DFT results

Formula & Symmetry & Method & Bulk modulus B [GPa] & lab value \\
\hline
Ni$_{6}$ZrHf$_{2}$Sc$_{3}$ & C2/m & DFT-PBEsol & 140 & - \\
VB$_{4}$ & Immm & DFT-PBEsol & 268 & - \\
Sc$_{2}$AsPSe$_{8}$ & P1 & r2SCAN+D3(BJ) & 33 & - \\
BiPdCa & F$\bar{4}$3m & DFT (LDA) & 72 & - \\
WC-type VN & P-6m2 & DFT (r2SCAN) & 356 & VN (Fm-3m): bulk modulus = 267.7 GPa (film, from elastic constants measured by line-focus acoustic microscopy) \\
Al5P2As3 & C2 & GFN1-xTB (tight binding) & 68 & - \\
AlIr$_{2}$Mo & P4/mmm & PET-OMAD-S (machine-learned potential) & 269 & - \\
WMoSi2 & Imm2 & SevenNet-l3i5 (machine-learned potential) & 217 & - \\